Formula  Symmetry  Case  Method  Remark  Volume [Å³ per atom]  measured
molybdenum diphosphide (MoP2)  Fd-3m  -  PET-MAD-S 1.6 (machine-learned potential)  -  46.7  -
Cu6TaTi2  P6/mmm  -  MS2  -  13.1  -
fluorine (F)  I4/m  1 GPa  rVV10  -  13.9  -
NiV3Nb2  R-3m  -  r2SCAN  -  14.5  -
Fe3VZr2  R-3m  4 GPa  r2SCAN+rVV10  doubtful  14.7  -
CoHf2  P-3m1  -  HSE06  doubtful  17.8  -
AlBiF6  R-3  4 GPa  HSE06  -  12.8  -
alpha-lanthanum sulfide  -  -  PBEsol  -  24.1  volume = 25.78 Å³/atom (diffraction)
PbSnCo  Ima2  -  PET-OMat-S (machine-learned potential)  -  20.0  -
SnSc2Se  R-3m  -  AM05  -  21.7  -
AuCsBr6  R-3  -  r2SCAN+D3(BJ)-ATM  -  32.4  -
ordered Sr0.5Ca0.5PtGeSi2  Amm2  -  WC  -  18.8  -